Compound	Symmetry	Method	Remark	Result	expt.
CoFeO(AsO4)	C2/c	hybrid DFT (HSE06)	-	calculated direct gap Eg^dir 2.94 eV; ρ 4.72 g/cc	-
SnCaN2	#166	r²SCANh	-	calculated direct gap Eg^dir 2.92 eV; ρ 5.99 g/cc; energy relative to the most stable decomposition products -82 meV/atom	band gap = 2.3 eV (UV-vis diffuse reflectance)
HoTiO3Cl	C2/m	hybrid DFT (HSE06)	4f levels left out	calculated direct gap Eg^dir 4.95 eV	-
Sr2SiS4	#40	hybrid DFT (HSE06)	-	calculated direct gap Eg^dir 4.44 eV	Sr2SiS4 (P21/m): optical gap = 4.35 eV (roughly, the onset of absorption, at an unstated temperature, by diffuse reflectance, on a powder)
Al2S3	#9	hybrid DFT (HSE06)	-	calculated direct gap Eg^dir 4.06 eV	Al2S3 (P61): band gap = 4.1 eV
SrThAs2	R-3m	hybrid DFT (HSE06)	-	calculated direct gap Eg^dir 1.17 eV	-
orthorhombic GeSe	-	hybrid DFT (HSE06)	-	calculated direct gap Eg^dir 1.42 eV	smallest direct gap = 1.15 eV (single crystal, room-temperature absorption)
IrLi6KO6	#166	DFT (r2SCAN)	-	calculated direct gap Eg^dir 0.24 eV	-
Al2AsP	I-42d	r²SCANh	-	calculated direct gap Eg^dir 2.29 eV; ρ 3.08 g/cc; energy relative to the most stable decomposition products 4 meV/atom	-
Bi2SrO4	#166	hybrid DFT (HSE06)	-	calculated direct gap Eg^dir 3.75 eV	-
FeMnTe2	#49	r²SCAN+rVV10	-	calculated direct gap Eg^dir 0.48 eV	-
ZnNaKGe	#59	hybrid DFT (HSE06)	-	calculated direct gap Eg^dir 0.41 eV	-
MoCuRb2Cl6	#164	r²SCAN+U	-	calculated direct gap Eg^dir 2.06 eV	-
LiPN2	#122	r²SCAN+rVV10	-	calculated direct gap Eg^dir 5.15 eV	-
LaCd3P3	P63/mmc	hybrid DFT (HSE06)	-	calculated direct gap Eg^dir 1.53 eV	-
InLiI4	#5	DFT (PBE)	-	calculated direct gap Eg^dir 2.59 eV	-
aragonite CaCO3	Pnma	hybrid DFT (HSE06)	-	calculated direct gap Eg^dir 6.27 eV; ρ 2.91 g/cc; energy relative to the most stable decomposition products 21 meV/atom	density = 2.93 g/cm³ (aragonite, specific gravity)
SnNaP	#186	hybrid DFT (HSE06)	-	calculated direct gap Eg^dir 1.74 eV	-
La3SbSe3	#161	HSEsol	-	calculated direct gap Eg^dir 0.95 eV; calculated band gap including spin-orbit coupling 0.88 eV; ρ 6.76 g/cc; energy relative to the most stable decomposition products -1 meV/atom	-
WCl3	R-3c	r²SCAN+U+rVV10	-	calculated direct gap Eg^dir 3.16 eV	-
AuBi2RbO4	#5	hybrid DFT (HSE06)	-	calculated direct gap Eg^dir 3.48 eV; ρ 6.27 g/cc	-
AuCuRb4Cl8	#65	hybrid DFT (HSE06)	-	calculated direct gap Eg^dir 0.83 eV	-
Nb4Na2O11	#1	DFT (r2SCAN)	-	calculated direct gap Eg^dir 3.41 eV	Nb4Na2O11 (C2/c): band gap = 3.6 eV (powder)
Cs2SrMgBi2	P21/m	hybrid DFT (HSE06)	-	calculated direct gap Eg^dir 1.31 eV	-
TlF	I4/m	hybrid DFT (HSE06)	-	calculated direct gap Eg^dir 3.75 eV	-
TiBO3	#15	DFT (PBE)	-	calculated direct gap Eg^dir 0.26 eV	-
SrLiP7	#198	r²SCANh	-	calculated direct gap Eg^dir 3.34 eV; ρ 2.21 g/cc; energy relative to the most stable decomposition products 13 meV/atom	-
ReMnBr6	#44	r²SCAN+U+rVV10	-	calculated direct gap Eg^dir 1.16 eV	-
ScLiK2P2	#49	HSEsol	-	calculated direct gap Eg^dir 1.96 eV; ρ 2.14 g/cc; energy relative to the most stable decomposition products 9 meV/atom	-
AuI2	C2/c	hybrid DFT (HSE06)	-	calculated direct gap Eg^dir 1.01 eV	-
BeCd3S4	#121	r²SCANh	-	calculated direct gap Eg^dir 2.75 eV; ρ 4.49 g/cc; energy relative to the most stable decomposition products 33 meV/atom	-
Cd(OH)2·H2O	#8	r²SCAN+D4	-	calculated direct gap Eg^dir 3.00 eV	-